DFT results

Compound, Symmetry, Case, Functional, Remark, Result, experimental value
tetragonal Hf₂PdAg, P4/mmm, on the lattice of Lu2PdAg, LDA (VWN), -, DOS near E_F (about ±0.2 eV) 1.129 states/eV per atom, -
trigonal ordered Hg₀.₂₅Zn₀.₇₅Se₀.₅Te₀.₅, P3m1, -, PET-MAD-S 1.6 (machine-learned potential), -, E_form -0.55 eV/atom, -
tetragonal BaZnGe₃, I4mm, -, MACE-MPA-0 (machine-learned potential), without LO-TO splitting, highest Γ-point phonon frequency 181 cm^-1, -
orthorhombic Ga₃PAsN, Imm2, -, r2SCAN, -, lowest optical phonon frequency at Γ (imaginary shown as negative) 81.63 cm^-1; directionally averaged lattice thermal conductivity κ_L at 300 K 17.89 W/(m·K); direction-averaged lattice contribution to the thermal conductivity at 300 K with every element isotopically pure 18.17 W/(m·K), -
LiScRhSb, F-43m, -, RPA@r²SCAN, -, E_form -0.91 eV/atom, -
HfMoGe, Pnma, +1% uniaxial strain along [010], r2SCAN, -, lowest optical phonon frequency at Γ (imaginary shown as negative) 85.98 cm^-1, -
trigonal MgIr₂Sn₂, P3̄m1, -, PBEsol, -, elastic stiffness c33 295.1 GPa; elastic stiffness c44 56.95 GPa; Poisson's ratio from the Hill-averaged bulk and shear moduli 0.316; longitudinal wave speed c_L in a polycrystal 4.345 km s⁻¹; S-wave velocity of the polycrystalline material 2.252 km s⁻¹; θ_D from the mean sound velocity 283.1 K, -
Ga5N2As3, Imm2, -, PBEsol, -, lowest optical phonon frequency at Γ (imaginary shown as negative) 58.85 cm^-1, -
tetragonal Sr₂MnO₂F₂, I4/mmm, -, HSE06, "not the ground state; doubtful: the run may have ended in a false, metastable or unconverged electronic or spin state; without LO-TO splitting", highest Γ-point phonon frequency 493 cm^-1, -
hexagonal Mo₃Rh₂Co, P6̄m2, at 8 GPa, PBEsol+SOC, -, magnetic moment 0.07 μB/atom, -
tetragonal Y₃Mg₂In, P4/mmm, -, PBEsol, -, ab-plane ρ × λ 14.21 10⁻¹⁶ Ω m²; out-of-plane (c-axis) ρλ product 23.23 10⁻¹⁶ Ω m²; Poisson's ratio from the Hill-averaged bulk and shear moduli 0.270; longitudinal wave speed c_L in a polycrystal 4.382 km s⁻¹; S-wave velocity of the polycrystalline material 2.459 km s⁻¹; θ_D from the mean sound velocity 274.5 K, -
Ba2CaF6, Immm, -, r²SCAN+D3(BJ)-ATM, -, atomic volume 17.4 Å^3/atom, -
Fe4Ir, I4/m, "+3% uniaxial strain along [110], other dimensions held", PBEsol, -, computed band-gap energy 0.00 eV, -
tetragonal Gd₃InO, P4̄m2, -, r2SCAN, -, DOS near E_F (about ±0.4 eV) 0.564 states/eV per atom; G_H 45.09 GPa; E_Hill 114.2 GPa; elastic stiffness c11 142.3 GPa; elastic stiffness c12 46.92 GPa; elastic stiffness c13 53.60 GPa, -
thortveitite-type In₂Si₂O₇, -, -2.4% uniaxial strain along [010], optB86b-vdW, -, computed E_g^dir 2.918 eV, -
tetragonal ErCoSi, P4/nmm, -, SevenNet-0 (machine-learned potential), -, B_0 70 GPa, -
tetragonal CaZr₂Ir₂, I4/mmm, -, PET-OMAD-S (machine-learned potential), -, atomic volume 21.9 Å^3/atom, -
Zr2VRh, P4/mmm, -, optPBE-vdW, without LO-TO splitting, highest Γ-point phonon frequency 235 cm^-1, -
orthorhombic Ag₄Al, Immm, -, r2SCAN, -, atomic volume 16.8 Å^3/atom, -
orthorhombic Cu₂GeTe₃, Imm2, -2.25% uniaxial strain along [001], r²SCAN+SOC, -, computed band-gap energy 0.00 eV, -
theta-Al₂O₃, -, -1% biaxial strain in the (001) plane, rigid-ion Morse (force field), -, atomic volume 8.8 Å^3/atom, unstrained Al2O3 (C2/m): volume 9.37 Å³/atom (diffraction)
half-Heusler TiIrSb, -, -, r2SCAN, -, atomic volume 19.3 Å^3/atom, -
trigonal SrAg₂SeTe, P3m1, -, r2SCAN, -, E_form -0.94 eV/atom, -
cubic N₂H₈AtCl, F4̄3m, -, r²SCAN+D4, -, average high-frequency dielectric constant 3.156; directionally averaged long-wavelength refractive index 1.776; optical anisotropy Δn (n_e − n_o) 0.000, -
triclinic ordered BeGeP₀.₅As₀.₅Bi, P1, -, PET-OMat-S (machine-learned potential), -, B_0 56 GPa, -
rhombohedral ZnAl₄As₄S, R3m, on the lattice of ZnGa4As4S, r2SCAN, -, average nearest-neighbor distance 2.400 Å; avg. NN distance at the Al site (4 neighbors) 2.434 Å, -
Au3Cu, Pm-3m, -, r2SCAN, -, lowest optical phonon frequency at Γ (imaginary shown as negative) 79.80 cm^-1, -
Lu3YO, Pm-3m, at 0.5 GPa, optB88-vdW, without LO-TO splitting, highest Γ-point phonon frequency 238 cm^-1, -
orthorhombic Rh₂Sn₃Pb, Fmm2, at 12 GPa, PBEsol, without LO-TO splitting, highest Γ-point phonon frequency 266 cm^-1, -
orthorhombic SnCGeSi₅, Pmm2, +2.25% shear strain between [001] and [010], r2SCAN, -, lowest optical phonon frequency at Γ (imaginary shown as negative) 76.83 cm^-1, -
monoclinic ordered AgBTe₀.₅SSe₀.₅, C2, -, MGGAC, -, average electron effective mass 0.36 m₀, -
tetragonal LiAgSO₄, I4̄, -, MACE-MPA-0 (machine-learned potential), -, atomic volume 14.8 Å^3/atom, -